| formula | space group | system | theory | remark | intrinsic resistivity at 300 K [μΩ·cm] | experiment |
|---|---|---|---|---|---|---|
| V2CGe | P63/mmc | +2.25% shear strain between [1-100] and [11-20] | DFT (PBEsol) | - | 22.5 | unstrained V2CGe (P63/mmc): resistivity 21 μΩ cm (295 K) |
| Zr3N | P6322 | - | DFT (PBEsol) | - | 51.7 | - |
| C1 N1 V1 W1 | Amm2 | on the lattice of NbWCN | DFT (PBEsol) | doubtful | 26.8 | - |
| Mo2 Ru1 Ti1 | Immm | on the lattice of TiV2Ru | r2SCAN meta-GGA | - | 8.1 | - |
| Ge1 Pd1 Si1 Zr1 | Pmn21 | - | DFT (PBEsol) | doubtful | 73.8 | - |
| Si1 Ta1 Zr1 | I4/mmm | - | DFT (PBEsol) | - | 17.7 | - |
| C1 Hf4 N1 | I-4m2 | - | r2SCAN meta-GGA | - | 28.8 | - |
| Al5 Rh1 Ru4 | P4/m | - | DFT (PBEsol) | - | 9.3 | - |
| Zr2VCN | C2 | - | DFT (PBEsol) | - | 64.0 | - |
| Ag1 In2 Ni1 Pd1 | P3m1 | at 12 GPa | r2SCAN meta-GGA | - | 8.7 | - |
| C2 Nb4 P1 Sn1 | P-6m2 | on the lattice of Nb4GaC2P | DFT (PBEsol) | - | 18.4 | - |
| Ru1 Si1 | Pnma | - | r2SCAN meta-GGA | - | 35.8 | - |
| C1 Mo2 | P-3m1 | - | DFT (PBEsol) | - | 11.0 | C1 Mo2 (hexagonal, P63/mmc): resistivity 100 μΩ cm |
| C1 N1 Ti2 W2 | I-4m2 | - | r2SCAN meta-GGA | doubtful | 172.1 | - |
| Al8 Sr3 Y1 | P3m1 | on the lattice of Ca3YAl8 | DFT (PBEsol) | - | 28.3 | - |
| Mo5 Nb1 Zr2 | C2/m | on the lattice of Ti2NbMo5 | DFT (PBEsol) | - | 7.6 | - |